Calculated properties

According to PBEsol, HfRh2Ni (space group P4/mmm) (remark: without LO-TO splitting) has a highest-frequency Γ mode without LO–TO splitting of 228 cm-1.
According to PBEsol, A-lanthanum sesquioxide (+3.6% shear deformation between [0001] and [11-20]) (remark: without LO-TO splitting) has a highest-frequency Γ mode without LO–TO splitting of 441 cm-1. Experimentally, unstrained La2O3 (P-3m1) has a highest zone-centre phonon of 408 cm⁻¹ (single crystal, Raman spectroscopy).